Computed values

compound & space group & lab value & functional & remark & result \\
\hline
ZrSnS$_{4}$ & C2/m & - & HSE & - & theoretical minimum direct band gap 1.39 eV; theoretical energy gap including spin-orbit interaction 0.84 eV; theoretical min. direct gap (incl. SOC) 1.38 eV \\
CdFeTeO$_{6}$ & P4$_{2}$nm & - & HSE & - & theoretical minimum direct band gap 0.59 eV \\
Fr$_{2}$Zn$_{3}$F$_{8}$ & C2/m & - & HSE & - & theoretical minimum direct band gap 6.39 eV; theoretical energy gap including spin-orbit interaction 6.18 eV; theoretical min. direct gap (incl. SOC) 6.34 eV \\
Ba$_{2}$H$_{3}$At & P$\bar{3}$m1 & - & HSE & - & theoretical minimum direct band gap 3.38 eV; theoretical energy gap including spin-orbit interaction 3.08 eV; theoretical min. direct gap (incl. SOC) 3.36 eV \\
Li8PtO6 & R-3 & - & HSE & - & theoretical minimum direct band gap 4.02 eV; theoretical energy gap including spin-orbit interaction 4.01 eV; theoretical min. direct gap (incl. SOC) 4.01 eV \\
Cd$_{2}$ScNbO$_{6}$ & P2$_{1}$/c & - & HSE & - & theoretical minimum direct band gap 4.26 eV; theoretical energy gap including spin-orbit interaction 4.26 eV \\
Tl$_{3}$Er$_{3}$ZrSe$_{8}$ & R$\bar{3}$m & - & HSE & 4f levels left out & theoretical minimum direct band gap 1.21 eV; theoretical energy gap including spin-orbit interaction 1.15 eV; theoretical min. direct gap (incl. SOC) 1.15 eV \\
C6H6AgBF4N4 & Pc & - & HSE & - & theoretical minimum direct band gap 4.59 eV; theoretical energy gap including spin-orbit interaction 4.58 eV \\
C$_{10}$H$_{10}$CuN$_{6}$O$_{6}$ & P$\bar{1}$ & - & HSE & - & theoretical minimum direct band gap 3.69 eV \\
rhombohedral Na3TmCl6 & R-3 & - & r²SCAN+rVV10 & 4f levels left out & theoretical minimum direct band gap 6.28 eV \\
NaY$_{2}$AgS$_{4}$ & Imma & - & HSE & - & theoretical minimum direct band gap 3.22 eV; theoretical energy gap including spin-orbit interaction 2.73 eV \\
C$_{12}$H$_{8}$CdI$_{2}$N$_{4}$O & P2$_{1}$ & - & HSE & - & theoretical minimum direct band gap 2.91 eV; theoretical energy gap including spin-orbit interaction 2.63 eV; theoretical min. direct gap (incl. SOC) 2.67 eV \\
CsPbYO$_{3}$ & P2$_{1}$/m & - & HSE & - & theoretical minimum direct band gap 3.73 eV; theoretical energy gap including spin-orbit interaction 3.64 eV; theoretical min. direct gap (incl. SOC) 3.64 eV \\
YAgS$_{2}$ & R$\bar{3}$m & - & HSE & - & theoretical minimum direct band gap 3.70 eV; theoretical energy gap including spin-orbit interaction 3.04 eV \\
BiWO4F & C2/m & - & HSE & - & theoretical minimum direct band gap 5.51 eV; theoretical energy gap including spin-orbit interaction 4.77 eV; theoretical min. direct gap (incl. SOC) 4.88 eV \\
Sr7Mn4O13 & P21/c & - & HSE & - & theoretical minimum direct band gap 3.65 eV \\
Bi$_{6}$WO$_{12}$ & R$\bar{3}$ & - & r²SCAN & - & theoretical minimum direct band gap 2.97 eV; theoretical energy gap including spin-orbit interaction 2.18 eV \\
h-BN & P6$_{3}$/mmc & BN (hexagonal (h-BN), P63/mmc): smallest direct gap 6.45 eV (film, doped, 300 K, photocurrent excitation spectroscopy) & GW (G0W0@r²SCAN) & - & theoretical minimum direct band gap 5.68 eV; QP renormalization factor Z$_{VBM}$ 0.80; quasiparticle residue at the bottom of the conduction band 0.83 \\
K$_{2}$IF$_{7}$ & C2/c & - & HSE & - & theoretical minimum direct band gap 5.02 eV; theoretical energy gap including spin-orbit interaction 4.78 eV; theoretical min. direct gap (incl. SOC) 4.84 eV \\
GdBrCl2 & C2/m & - & HSE & - & theoretical minimum direct band gap 5.54 eV \\
C$_{13}$H$_{9}$FN$_{2}$O$_{4}$ & P2$_{1}$ & - & HSE & - & theoretical minimum direct band gap 4.13 eV; theoretical energy gap including spin-orbit interaction 4.13 eV \\
CsAs$_{2}$Se$_{4}$ & P$\bar{1}$ & - & r²SCAN+rVV10 & - & theoretical minimum direct band gap 1.67 eV \\
SrFeOS & P2$_{1}$/m & - & HSE & - & theoretical minimum direct band gap 2.86 eV \\
KCdAuS$_{2}$ & P2/c & - & r²SCAN+rVV10 & - & theoretical minimum direct band gap 2.77 eV; theoretical energy gap including spin-orbit interaction 2.29 eV \\
FrLiMgTe2 & I-4m2 & - & HSE & - & theoretical minimum direct band gap 3.16 eV; theoretical energy gap including spin-orbit interaction 2.85 eV; theoretical min. direct gap (incl. SOC) 2.85 eV \\
GaTa$_{4}$Te$_{6}$Se$_{2}$ & Imm2 & - & r²SCAN+rVV10 & - & theoretical minimum direct band gap 0.21 eV; theoretical energy gap including spin-orbit interaction 0.18 eV \\
MgPtF$_{6}$ & C2/m & - & HSE & - & theoretical minimum direct band gap 4.73 eV; theoretical energy gap including spin-orbit interaction 4.57 eV; theoretical min. direct gap (incl. SOC) 4.66 eV \\
CuMn4O8 & C2/m & - & HSE & - & theoretical minimum direct band gap 2.61 eV \\
Sr$_{2}$MnMoO$_{6}$ & P1 & - & HSE & - & theoretical minimum direct band gap 1.24 eV \\
K$_{3}$Mo$_{2}$O$_{6}$F$_{3}$ & P6$_{3}$/mmc & - & HSE & - & theoretical minimum direct band gap 5.35 eV; theoretical energy gap including spin-orbit interaction 5.34 eV \\
Rb$_{2}$GeAs$_{2}$Se$_{6}$ & P$\bar{3}$ & - & r²SCAN+rVV10 & - & theoretical minimum direct band gap 0.82 eV \\
Bi$_{4}$MgO$_{8}$ & P$\bar{1}$ & - & r²SCAN & - & theoretical minimum direct band gap 1.23 eV; theoretical energy gap including spin-orbit interaction 1.09 eV \\